DFT results

formula & space group & case & method & remark & result & experiment \\
\hline
face-centered cubic gold & - & at 7.5 GPa & DFT (PBEsol) & - & atomic volume 16.4 Å^3/atom & Au (Fm-3m) at ambient pressure: volume = 16.96 Å³/atom (diffraction) \\
wurtzite zinc monosulfide & P6$_3$mc & +1% uniaxial strain along [0001] & HSE06@PBE & - & calculated bandgap 3.15 eV & unstrained ZnS (2H, P63mc): band gap = 3.91 eV (2 K, gap at Gamma) \\
Cu$_2$CdSnO$_4$ & C2/m & - & MACE-MPA-0+D3(BJ) (machine-learned potential) & - & bulk elastic modulus 100 GPa & - \\
HfNbGe4 & F222 & -3% biaxial strain in the (001) plane & PET-MAD-S 1.6 (machine-learned potential) & - & E(ε) − E(0) 22.46 meV atom⁻¹; average in-plane normal stress (+ tensile, − compressive) -7.734 GPa & - \\
gamma-titanium monoaluminide & - & - & WC & - & lowest zone-center optical phonon frequency (negative if imaginary) 267.8 cm-1 & - \\
O3-sodium cobalt oxide & - & +3% uniaxial strain along [1-100], other dimensions held & DFT (PBEsol) & doubtful & harmonic average of the effective mass of holes over crystal directions 5.099 m₀ & - \\
CoAl$_3$ & Pm-3m & +1.5% uniaxial strain along [111] & DFT (PBE) & - & atomic volume 13.7 Å^3/atom & - \\
distrontium rhodate & I4/mmm & at 15 GPa & DFT (PBEsol) & - & volume change -8.474 % & - \\
PtAgCu & Imm2 & at 3 GPa & DFT-LDA & - & atomic volume 13.8 Å^3/atom & - \\
Ga$_3$AlN$_2$P$_2$ & Cmm2 & - & DFT (PBEsol) & - & ΔE$_f$ -0.39 eV atom⁻¹ & - \\
Sn$_2$SiGe$_3$ & Cm & +1.5% uniaxial strain along [010] & MS2 & - & density of electronic states g(E) within roughly 0.4 eV on either side of the Fermi level 0.084 states/eV per atom & - \\
zirconium(IV) oxide & P4$_2$/nmc & +1% uniaxial strain along [001] & PET-MAD-S 1.6 (machine-learned potential) & - & E(ε) − E(0) 0.952 meV atom⁻¹; applied uniaxial stress (σ > 0 for tension) 2.690 GPa & - \\